Formula	Symmetry	Case	Functional	Result	experiment
tetragonal BaCuSn3	No. 107	+1% biaxial strain in the (100) plane, other dimensions held	MACE-MPA-0 (machine-learned potential)	wavenumber of the lowest-lying optical phonon at the Brillouin zone centre (negative if imaginary) 55.76 cm^-1	-
Cu3PTe4	P-43m	-	hybrid DFT (HSE06)	bulk modulus B 55 GPa	-
orthorhombic TeO2	No. 26	-	rVV10	volume 16 Å^3/atom	TeO2 (P41212): volume = 14.66 Å³/atom (diffraction)
orthorhombic SrO2	No. 71	-	hybrid DFT (HSE06)	first-shell Sr bond distance (max.) 2.576 Å	-